## Pd2GeSi in Pmn21
DFT (r2SCAN) results
density of states within about 0.2 eV of the Fermi level: 0.235 states/eV per atom

## ordered Sr0.5Ca0.5TaO3 in I-42m
DFT (LDA) results
density of states within about 0.2 eV of the Fermi level: 0.254 states/eV per atom

## ZrTaNb2N4 (zirconium tantalum niobium nitride) in P-6m2
r2SCAN+rVV10 results
density of states within about 0.2 eV of the Fermi level: 0.227 states/eV per atom

## Ir
DFT-PBEsol results
density of states within about 0.2 eV of the Fermi level: 0.893 states/eV per atom
mean Fermi velocity: 8.022 10⁵ m/s
shear modulus (Hill average): 243.2 GPa
Young's modulus (Hill average): 604.5 GPa
elastic constant C11: 646.6 GPa
elastic constant C12: 264.0 GPa
measured: shear modulus = 209.9 GPa, Young's modulus = 524 GPa (fcc), C11 = 580 GPa (single crystal, 300 K), C12 = 242 GPa (single crystal, 300 K)

## A15 Nb3Pt, -2% [110] uniaxial strain
DFT-PBE results
density of states within about 0.2 eV of the Fermi level: 1.194 states/eV per atom

## RbSe4I in F-43m
DFT-PBE results
density of states within about 0.2 eV of the Fermi level: 1.680 states/eV per atom

## Fe2STe, sheet, +2.4% uniaxial strain in its plane, at right angles to a shortest lattice vector
DFT-PBEsol results
density of states within about 0.2 eV of the Fermi level: 0.702 states/eV per atom

## Pt3In in Pm-3m, on the lattice of Pt3Ag
RPBE results
remark: doubtful
density of states within about 0.2 eV of the Fermi level: 0.691 states/eV per atom

## NbWMoSi6 (niobium tungsten molybdenum silicide) in Imm2
DFT-PBE results
density of states within about 0.2 eV of the Fermi level: 0.257 states/eV per atom

## Cu-Au-Sn compound CuAuSn in I4/mmm, -4.5% (110) biaxial strain
DFT-PBE results
density of states within about 0.2 eV of the Fermi level: 0.336 states/eV per atom
energy relative to the unstrained cell: 31.95 meV/atom
mean in-plane stress, positive in tension: -5.326 GPa

## CuScPCl in R3m, on the lattice of CuScAsCl
DFT (LDA) results
remark: doubtful
density of states within about 0.2 eV of the Fermi level: 0.899 states/eV per atom

## Mn-Fe-Co compound MnFeCo2 in P4/mmm
DFT-PBE results
density of states within about 0.2 eV of the Fermi level: 0.547 states/eV per atom
mean Fermi velocity: 2.946 10⁵ m/s
spin polarisation near the Fermi level: 61.57 %
largest spin moment on one atom: 3.051 μB

## K2OsI5Br in I4mm
RPBE results
density of states within about 0.2 eV of the Fermi level: 0.635 states/eV per atom
spin polarisation near the Fermi level: -99.83 %
largest spin moment on one atom: 1.453 μB

## rock-salt TiN in Fm-3m, -1.5% biaxial strain in the (001) plane
AM05 results
density of states within about 0.2 eV of the Fermi level: 0.388 states/eV per atom
mean Fermi velocity: 7.549 10⁵ m/s
energy relative to the unstrained cell: 9.192 meV/atom
mean in-plane stress, positive in tension: -11.34 GPa

## B2 LuIr in Pm-3m, +0.5% biaxial strain in the (001) plane
DFT-PBEsol results
remark: doubtful
density of states within about 0.2 eV of the Fermi level: 0.219 states/eV per atom
mean Fermi velocity: 2.459 10⁵ m/s

## MoReS4 (molybdenum rhenium sulfide) in P-6m2, in the unit cell of MoReSe4
rev-vdW-DF2 results
density of states within about 0.2 eV of the Fermi level: 0.480 states/eV per atom

## alpha-LiBi
DFT (r2SCAN) results
density of states within about 0.2 eV of the Fermi level: 0.315 states/eV per atom
mean Fermi velocity: 13.40 10⁵ m/s
shear modulus (Hill average): 13.66 GPa
Young's modulus (Hill average): 36.57 GPa
elastic constant C11: 103.5 GPa
elastic constant C12: 10.33 GPa

## MnP-type PdGe in Pnma
DFT-PBE results
density of states within about 0.2 eV of the Fermi level: 0.278 states/eV per atom

## NbTaP2 in P-6m2, -3% uniaxial strain along [1-100], other dimensions held
DFT-PBE results
density of states within about 0.2 eV of the Fermi level: 0.162 states/eV per atom
mean Fermi velocity: 3.671 10⁵ m/s
energy relative to the unstrained cell: 13.30 meV/atom
uniaxial stress, positive in tension: -9.110 GPa

## SrSn2Si2 in P-3m1, on the lattice of SrAl2Si2
DFT-PBE results
density of states within about 0.2 eV of the Fermi level: 0.426 states/eV per atom

## NbWMo2S5Se3, 2D slab, biaxially strained in plane by +1%
GFN1-xTB (tight binding) results
density of states within about 0.2 eV of the Fermi level: 0.582 states/eV per atom
energy relative to the unstrained cell: 1.726 meV/atom
mean in-plane stress, positive in tension: 0.924 N/m

## fcc Ba
DFT-PBEsol results
density of states within about 0.2 eV of the Fermi level: 1.636 states/eV per atom
mean Fermi velocity: 3.182 10⁵ m/s
shear modulus (Hill average): 4.74 GPa
Young's modulus (Hill average): 12.03 GPa
elastic constant C11: 10.26 GPa
elastic constant C12: 7.82 GPa
measured: Ba (A2, Im-3m): Young's modulus = 12.8 GPa (298 K); Ba (bcc, Im-3m): shear modulus = 4.9 GPa

## RbMnTe2 in I-4m2, -1.5% biaxial strain in the (001) plane
DFT (LDA) results
density of states within about 0.2 eV of the Fermi level: 0.402 states/eV per atom
mean Fermi velocity: 3.957 10⁵ m/s
spin polarisation near the Fermi level: 96.98 %
largest spin moment on one atom: 3.941 μB
mean in-plane stress, positive in tension: -0.220 GPa

## TiZr2Se6 (titanium zirconium selenide) in Immm
WC results
density of states within about 0.2 eV of the Fermi level: 0.593 states/eV per atom
spin polarisation near the Fermi level: 64.79 %
largest spin moment on one atom: 0.578 μB